| Crystal | Symmetry | Case | Theory | Remark | Result | experiment |
|---|---|---|---|---|---|---|
| V3B4 | Immm, orthorhombic | biaxial ε_∥ = +2%, (010) plane | GGA-PBEsol | - | cell volume per atom 8.6 Å³/atom | unstrained V3B4 (Immm): volume = 8.52 Å³/atom (diffraction) |
| HfZrCl8 | P2, monoclinic | biaxial ε_∥ = +3%, (001) plane | PBE+D3(BJ) | - | lattice parameter a 6.379 angstrom; lattice constant b 7.616 angstrom; unit-cell edge length c 6.294 angstrom; calculated density 3.192 g/cm^3; avg. NN distance r_NN 2.392 angstrom; minimum distance from Cl to its nearest neighbors 2.312 angstrom | - |
| HfZrS4 | P-4m2, tetragonal | - | GGA-PBE | without LO-TO splitting | top zone-centre optical mode 369 cm⁻¹ | - |
| RuCo3Si4 | R3, rhombohedral | biaxial ε_∥ = +1%, (0001) plane | GGA-PBE | - | strain perpendicular to the (0001) plane -0.777 % | - |
| BaSr2Hf3O9 | P4/mmm, tetragonal | - | AM05 | - | average electron effective mass 0.45 m0 | - |
| BiSbSeTe2 | P21/m | +0.8% biaxial strain in the (010) plane | PBE+D3(BJ) | doubtful: the gap is so narrow that the bands may be crossed or inverted | calculated band gap E_g 0.14 eV | - |
| PbTaAsO6 | P312, trigonal | - | MACE-MPA-0 (machine-learned potential) | - | C44 30.86 GPa; Voigt-Reuss-Hill Poisson ratio ν_VRH 0.301; longitudinal sound velocity v_l (polycrystalline) 4.519 km s⁻¹; transverse acoustic velocity v_T in polycrystalline form 2.409 km s⁻¹; elastic-constant Debye temperature T_D 329.8 K | - |
| Nb2AsP | Pc, monoclinic | biaxial ε_∥ = -1.5%, (001) plane | GGA-PBE | - | cell volume per atom 16.6 Å³/atom | - |
| SrZn2Ge2 | I4/mmm | +2% biaxial strain in the (001) plane | revPBE | - | density of electronic states g(E) within roughly 0.2 eV on either side of the Fermi level 0.222 states/eV per atom | - |
| Nb3VN4 | Pm-3m, cubic | - | MACE-MPA-0 (machine-learned potential) | - | cell volume per atom 10.5 Å³/atom | - |
| paraelectric lithium niobate | - | +1.5% biaxial strain in (0001), no Poisson relaxation | HSE06@PBE | - | calculated band gap E_g 4.35 eV | unstrained LiNbO3 (R3c): band gap = 4.0 eV (approximate) |
| TiSnSSe3 | - | sheet, uniaxial strain ε_xx = +2%, x ∥ shortest lattice vector | PET-MAD-S 1.6 (machine-learned potential) | - | E_strain 2.423 meV per atom; 2D uniaxial stress σ (positive in tension) 0.973 N/m | - |
| BaAg2SnS4 | I222, orthorhombic | +1% biaxial strain in (001), no Poisson relaxation | r²SCAN | - | average electron effective mass 0.32 m0 | - |
| 6H-SiC | P63mc | - | Vashishta (force field) | - | energy relative to the R3m phase -0.58 meV per atom | - |
| NaGaSe2 | I4/mcm | - | GGA-PBEsol | - | directionally averaged hole effective mass (harmonic mean) 0.588 m0 | - |
| Cd2SnGeO6 | R3, rhombohedral | - | r²SCAN | - | average electron effective mass 0.17 m0 | - |
| Ca2AgGe | P4/mmm, tetragonal | - | vdW-DF-cx | doubtful: the average over energy may be far from the value at the Fermi level itself, and can even change the other way | density of electronic states g(E) within roughly 0.4 eV on either side of the Fermi level 0.390 states/eV per atom | - |
| aluminum hydride | Pnnm, orthorhombic | +1% [100] uniaxial strain | vdW-DF | - | calculated band gap E_g 3.37 eV | unstrained AlH3 (R-3c): optical gap = 3.72 eV (powder, UV-vis diffuse reflectance absorption edge) |
| strontium aluminum niobate | P4/mmm, tetragonal | -3% biaxial strain in (100), no Poisson relaxation | GGA-PBEsol | - | E_strain 32.11 meV per atom; half-trace of the in-plane stress tensor (compression negative) -15.26 GPa | - |
| LiScTaS4 | P2/m | - | SevenNet-l3i5 (machine-learned potential) | - | cell volume per atom 19.4 Å³/atom | - |
| nickel oxide | P42/mmc, tetragonal | +1% [100] uniaxial strain | rigid-ion Morse (force field) | - | lowest Γ-point phonon frequency excluding acoustic modes (imaginary reported as negative) 102.7 cm⁻¹ | - |
| LaAl2BO6 | R32, rhombohedral | - | HSE | - | calculated smallest valence-to-conduction band gap at the same k-point 4.727 eV | - |
| ZrHf3Si4 | Cmc21, orthorhombic | Cmc21-type order, 50% pairs of dissimilar atoms | GGA-PBEsol | - | density of electronic states g(E) within roughly 0.4 eV on either side of the Fermi level 0.276 states/eV per atom; energy per atom referenced to the Cmc21-ordered phase with 40% unlike pairs 0.286 meV per atom | - |
| indium bismuthide | F-43m, cubic | - | DFT-LDA | - | cell volume per atom 37.2 Å³/atom | InBi (P4/nmm): volume = 29.88 Å³/atom (diffraction) |